formula	space group	system	theory	remark	result	expt.
hexagonal SrPd2In	P63/mmc	-	WC	-	electronic density of states near the Fermi level (within about 0.2 eV) 0.479 states/eV per atom	-
antifluorite Rb2O	Fm-3m	at 1.5 GPa	MACE-MPA-0 (machine-learned potential)	-	cell volume per atom 25.3 Å3/atom	Rb2O (Fm-3m) at ambient pressure: volume = 25.52 Å³/atom (diffraction)
tetragonal Li2SrGeSe4	I-42m	-	DFT-HSE06	-	cell volume per atom 24.2 Å3/atom	-
tetragonal V4AlSn	I422	-	DFT-HSE06	-	elastic tensor component C33 298.2 GPa; elastic tensor component C44 71.86 GPa; Hill-averaged Poisson ratio 0.337; longitudinal wave speed cL in a polycrystal 5.654 km s⁻¹; polycrystalline transverse sound velocity 2.801 km s⁻¹; Debye temperature from elastic constants 374.5 K	-
orthorhombic Li2HgGeS2Se2	Fmm2	-	SCAN+rVV10	-	calculated bandgap energy 1.42 eV	-
monoclinic Ge3Si7	Cm	-	PET-OMat-S (machine-learned potential)	-	arithmetic mean of the Voigt and Reuss shear moduli 56.55 GPa; Hill-averaged Young's modulus 136.4 GPa; Hill-averaged Poisson ratio 0.206; empirical-model Hv 8.539 GPa; longitudinal wave speed cL in a polycrystal 6.872 km s⁻¹; polycrystalline transverse sound velocity 4.182 km s⁻¹	-
cubic Nb3Sn	-	biaxially strained by -3% in the (110) plane, cell otherwise fixed	DFT-r2SCAN	-	average nearest-neighbor distance 2.650 angstrom; distance from niobium to the closest atom in its first coordination shell 2.566 angstrom; maximum first-shell bond length around niobium 3.266 angstrom	-
trigonal Co5Cu4Ge2Sb	P3m1	-	DFT-PBEsol	-	crystallographic density Dx 9.396 g/cm3; average nearest-neighbor distance 2.431 angstrom; lattice parameter along the a axis 4.010 angstrom; c 10.35 angstrom; average distance from the Co site to its first coordination shell 2.631 angstrom	-
tetragonal Mg3Hg2Se5	I-4m2	biaxial ε∥ = +1.5%, (001) plane	DFT-PBEsol	-	hole conductivity effective mass (directional harmonic mean) 0.277 m_e; E(ε) − E(0) 1.397 meV per atom; average in-plane stress (tensile positive) 0.546 GPa	-
orthorhombic PbSnS2	Amm2	-	TASK	-	electron effective mass m* 0.23 m_e	-
thortveitite-type In2Ge2O7	C2/m	-3.6% biaxial strain in the (100) plane, other dimensions held	DFT-PBEsol	-	E(ε) − E(0) 33.10 meV per atom; average in-plane stress (tensile positive) -11.65 GPa	-
orthorhombic RbKC2O2	Cmcm	under uniaxial strain of -1.5% in the [010] direction	DFT-PBEsol	-	cell volume per atom 17.0 Å3/atom	-
cubic SnTe2	Pa-3	biaxial ε∥ = +3%, (111) plane	DFT-HSE06	-	E(ε) − E(0) 4.032 meV per atom; average in-plane stress (tensile positive) 0.646 GPa	-
tetragonal AuInS2	P42/m	biaxially strained by +1% in the (001) plane, cell otherwise fixed	DFT-PBEsol	doubtful: it relaxed to a cell whose proportions differ from the given one's by over 8%	hole conductivity effective mass (directional harmonic mean) 1.029 m_e; E(ε) − E(0) 0.091 meV per atom; average in-plane stress (tensile positive) 0.103 GPa	-
rhombohedral CaNiSi2	R-3m	-	PET-OMat-S (machine-learned potential)	-	Debye temperature from elastic constants 414.1 K	-
orthorhombic WTeO6	Cmmm	biaxial ε∥ = -0.8%, (100) plane	DFT-PBEsol	doubtful	hole conductivity effective mass (directional harmonic mean) 1.683 m_e	-
orthorhombic RbCN	Pmmn	-	DD-r2SCANH	-	calculated bandgap energy 9.95 eV	-
orthorhombic BaAgNaSe2	Cmme	-	SevenNet-l3i5+D3(BJ) (machine-learned potential)	-	arithmetic mean of the Voigt and Reuss shear moduli 14.45 GPa; Hill-averaged Young's modulus 38.50 GPa; Hill-averaged Poisson ratio 0.332; longitudinal wave speed cL in a polycrystal 3.270 km s⁻¹; polycrystalline transverse sound velocity 1.639 km s⁻¹; Debye temperature from elastic constants 184.0 K	-
Fe2Ni2OsIr7	Cmm2	-	PET-OMat-S (machine-learned potential)	-	cell volume per atom 13.5 Å3/atom	-
tetragonal NbIrCoAl	P42/mmc	-	PBEsol+SOC	-	total magnetic moment per atom 0.45 Bohr magnetons per atom	-
monoclinic Na3CrH6	C2/m	biaxial ε∥ = -0.5%, (001) plane	HSE06+BSE	-	electron–hole binding energy of the lowest direct excitonic state 2.679 eV; lowest bright exciton energy 3.832 eV; optical absorption threshold at 10 per micron 3.712 eV	-
tetragonal BaSrTi2Sn4O12	I4mm	biaxially strained by +2% in the (001) plane, cell otherwise fixed	evGW0@r2SCAN	-	calculated bandgap energy 3.29 eV	-
cubic TaPtCoZn	F-43m	-	PET-OMat-S (machine-learned potential)	not the ground state	longitudinal wave speed cL in a polycrystal 4.335 km s⁻¹; polycrystalline transverse sound velocity 1.874 km s⁻¹; Debye temperature from elastic constants 257.1 K	-
GeSiO3	P2/c	-	DFT-HSE06	doubtful: it includes the strain energy of another functional's geometry	E_form -2.15 eV/atom	-